Computed values

Crystal, Space group, System, Method, Remark, Result, experiment
HfNbZrTiO8, I-4, +1.2% biaxial strain in the (001) plane, PBE, -, maximum atom-resolved spin moment 0.411 μ_B; direction-averaged in-plane stress σ_ip (positive for tension) 5.203 GPa, -
K2Co2Zn4O7, Pnnm, -, r2SCAN, -, maximum atom-resolved spin moment 2.560 μ_B, -
B2 MnAu, Pm-3m, +3% biaxial strain in the (111) plane, AM05, "doubtful: differences from other cells or methods may come from unequal k-meshes, smearings or other settings", maximum atom-resolved spin moment 3.959 μ_B, "unstrained MnAu (body-centred tetragonal, c/a < 1, P4/mmm): ordered moment 4.2 μB (for Mn)"
Li2NiCr3O8, R-3m, -, r2SCAN, -, maximum atom-resolved spin moment 2.330 μ_B, -
AgFeC2O6, R-3, -2% uniaxial strain along [0001], r2SCAN, not the ground state, maximum atom-resolved spin moment 3.971 μ_B, -
Na2TiMn3O8, Cc, -, r2SCAN, -, maximum atom-resolved spin moment 3.780 μ_B, -
H2MnO2, -, "freestanding sheet, +1% biaxial strain in its plane", PBEsol, -, "maximum atom-resolved spin moment 4.492 μ_B; E_strain 0.653 meV per atom; average in-plane stress σ_2D (+ tensile, − compressive) 0.736 N/m", -
Ca2MnF6, Cmce, -, r2SCAN, -, maximum atom-resolved spin moment 4.580 μ_B, -
BaCo4InO7, Cmc2_1, -, r2SCAN, -, maximum atom-resolved spin moment 2.730 μ_B, -
Fe2OF3, Cmcm, "+1% biaxial strain in the (001) plane, other dimensions held", LDA+U, not the ground state, maximum atom-resolved spin moment 4.059 μ_B, -
Ni2Cu2N, P4/mmm, +1.6% uniaxial strain along [110], PBEsol, -, maximum atom-resolved spin moment 0.228 μ_B; E_strain 1.233 meV per atom; uniaxial stress (tension positive) 2.317 GPa, -
BaMnSb2, I4/mmm, -, PBE+U, -, maximum atom-resolved spin moment 4.371 μ_B, "ordered moment 3.95 μB (for Mn, at 4 K, by neutron diffraction, on a single crystal)"